Calculated properties

Li8CoO6 in P63cm, -1% uniaxial strain along [0001] by DFT-PBE -> lattice parameter a 5.501 Å, c-axis lattice parameter 10.79 Å, D_calc 2.471 g cm⁻³, mean NN distance 1.900 Å, shortest bond length from O to its first coordination sphere 1.750 Å, first-shell O bond distance (max.) 2.168 Å
monoclinic Na2NiF5 in C2/m, no. 12 by PBE+U -> lattice parameter a 11.59 Å, lattice constant b 5.531 Å, c-axis lattice parameter 7.084 Å, β angle of the conventional unit cell 115.1 deg
LiAuTaCl6 in R3, at 1.5 GPa by rev-vdW-DF2 -> lattice parameter a 6.322 Å, c-axis lattice parameter 16.89 Å, D_calc 5.091 g cm⁻³, mean NN distance 2.417 Å, shortest bond length from Cl to its first coordination sphere 2.375 Å, first-shell Cl bond distance (max.) 2.590 Å
double perovskite Ca3WO6, (001)-plane biaxial strain: +1.6% by DFT-PBE -> lattice parameter a 5.671 Å, lattice constant b 5.959 Å, c-axis lattice parameter 9.754 Å, D_calc 4.917 g cm⁻³, mean NN distance 2.069 Å, shortest bond length from O to its first coordination sphere 1.945 Å; vs experiment: Ca3WO6 (P21/c): a = 5.54, b = 5.79 Å (powder XRD, on the paper's own axes)
monoclinic HfVO4 in Pc, no. 7 by DFT-PBEsol -> lattice parameter a 4.889 Å, lattice constant b 4.852 Å, c-axis lattice parameter 5.291 Å, D_calc 7.814 g cm⁻³, mean NN distance 1.896 Å, β angle of the conventional unit cell 96.53 deg
trigonal PdPtS2 in P-3m1, no. 164 by DFT-PBEsol -> lattice parameter a 3.621 Å, c-axis lattice parameter 5.671 Å, D_calc 9.427 g cm⁻³, mean NN distance 2.496 Å
monoclinic Ta3Ti2C5 in C2/m, no. 12 by DFT-PBE -> lattice parameter a 9.881 Å, lattice constant b 4.437 Å, c-axis lattice parameter 6.988 Å, D_calc 10.70 g cm⁻³, mean NN distance 2.190 Å, β angle of the conventional unit cell 135.0 deg
W2MoSi6 in C222, -2% biaxial strain in the (001) plane by DFT-PBEsol -> lattice parameter a 4.488 Å, lattice constant b 7.782 Å, c-axis lattice parameter 6.686 Å, D_calc 8.991 g cm⁻³, mean NN distance 2.562 Å, shortest bond length from W to its first coordination sphere 2.583 Å
AuCuSnBi in Pmm2 by DFT-PBE -> lattice parameter a 4.350 Å, lattice constant b 5.482 Å, c-axis lattice parameter 7.751 Å, D_calc 10.57 g cm⁻³, mean NN distance 2.722 Å
rhombohedral Ga5P3As2 in R3m, no. 160, (0001)-plane biaxial strain: +2.4% by DFT-PBE -> lattice parameter a 4.055 Å, c-axis lattice parameter 48.06 Å, D_calc 4.305 g cm⁻³, mean NN distance 2.421 Å, shortest bond length from P to its first coordination sphere 2.387 Å, first-shell P bond distance (max.) 2.455 Å
rhombohedral Li2TaNbO6 in R-3, no. 148, under uniaxial strain of -0.75% in the [0001] direction by DFT-PBE -> lattice parameter a 5.222 Å, c-axis lattice parameter 13.75 Å, D_calc 5.886 g cm⁻³, mean NN distance 1.997 Å, shortest bond length from Li to its first coordination sphere 2.009 Å, first-shell Li bond distance (max.) 2.009 Å
hexagonal V2TaMoS8 in P-6m2, no. 187, (0001)-plane biaxial strain: +1.5% by PBE+D3(BJ) -> lattice parameter a 3.238 Å, c-axis lattice parameter 23.52 Å, D_calc 4.940 g cm⁻³, mean NN distance 2.405 Å, shortest bond length from S to its first coordination sphere 2.373 Å, first-shell S bond distance (max.) 2.455 Å
InGaAs2 in P3m1, at 6 GPa by DFT-PBEsol -> lattice parameter a 4.023 Å, c-axis lattice parameter 6.684 Å, D_calc 5.928 g cm⁻³, mean NN distance 2.437 Å, average distance from the As site to its 4 nearest neighbors 2.480 Å
monoclinic HfTiO4 in P2_1, no. 4, (001)-plane biaxial strain: +1.6% by DFT-PBEsol -> lattice parameter a 5.024 Å, lattice constant b 5.114 Å, c-axis lattice parameter 5.062 Å, D_calc 7.535 g cm⁻³, mean NN distance 1.995 Å, shortest bond length from Hf to its first coordination sphere 2.052 Å; vs experiment: unstrained HfTiO4 (Pbcn): density = 7.21 g/cm³
orthorhombic MgZnO2 in Pmn2_1, no. 31, (001)-plane biaxial strain: -1% by DFT-PBEsol -> lattice parameter a 3.236 Å, lattice constant b 5.418 Å, c-axis lattice parameter 5.615 Å, D_calc 4.106 g cm⁻³, mean NN distance 1.943 Å, shortest bond length from O to its first coordination sphere 1.942 Å
LiAgF2 in Pmn21 by DFT-PBE -> lattice parameter a 3.143 Å, lattice constant b 6.800 Å, c-axis lattice parameter 5.092 Å, D_calc 4.663 g cm⁻³, mean NN distance 1.988 Å
orthorhombic InCuO in Cmme, no. 67, 3 GPa by DFT-PBEsol (remark: doubtful) -> lattice parameter a 5.987 Å, lattice constant b 8.766 Å, c-axis lattice parameter 3.497 Å, dilatation ΔV/V -8.260 %
Bi3SbTe6 in Pm, +4.5% biaxial strain in the (001) plane by PBE+D3(BJ) -> lattice parameter a 7.891 Å, lattice constant b 4.551 Å, c-axis lattice parameter 9.924 Å, D_calc 7.315 g cm⁻³, mean NN distance 3.103 Å, shortest bond length from Sb to its first coordination sphere 3.007 Å
Au3Cu2Ag3 in P-4m2, -3% biaxial strain in the (001) plane by DFT-PBE -> lattice parameter a 3.919 Å, c-axis lattice parameter 8.424 Å, D_calc 13.37 g cm⁻³, mean NN distance 2.771 Å, shortest bond length from Cu to its first coordination sphere 2.771 Å, first-shell Cu bond distance (max.) 2.889 Å
tetragonal WMoO6 in P4mm, no. 99 by DFT-PBE -> lattice parameter a 5.331 Å, c-axis lattice parameter 4.066 Å, D_calc 5.400 g cm⁻³, mean NN distance 1.821 Å, shortest bond length from O to its first coordination sphere 1.714 Å, first-shell O bond distance (max.) 1.913 Å
LaH2F in P6/mmm, -1% uniaxial strain along [11-20] by DFT-PBEsol -> lattice parameter a 4.142 Å, c-axis lattice parameter 4.615 Å, D_calc 3.898 g cm⁻³, mean NN distance 2.338 Å, shortest bond length from F to its first coordination sphere 2.308 Å, first-shell F bond distance (max.) 2.308 Å
tetragonal Sr2FeO3F in P4/nmm, no. 129 by DFT-PBE -> lattice parameter a 3.878 Å, c-axis lattice parameter 13.34 Å, D_calc 4.934 g cm⁻³, mean NN distance 2.187 Å, shortest bond length from F to its first coordination sphere 2.496 Å, first-shell F bond distance (max.) 3.219 Å; vs experiment: a = 3.866, c = 13.177 Å
tetragonal GeSb2Te4 in I-4m2, no. 119, 1.5 GPa by DFT-r2SCAN -> lattice parameter a 6.023 Å, c-axis lattice parameter 11.89 Å, D_calc 6.365 g cm⁻³, mean NN distance 2.973 Å, shortest bond length from Te to its first coordination sphere 2.921 Å, first-shell Te bond distance (max.) 3.041 Å; vs experiment: GeSb2Te4 (stable, layered, R-3m) at ambient pressure: density = 6.467 g/cm³ (calculated from lattice parameters)
Fe2Si2O7 in C2/c by PBE+U -> lattice parameter a 7.063 Å, lattice constant b 8.168 Å, c-axis lattice parameter 9.600 Å, β angle of the conventional unit cell 109.7 deg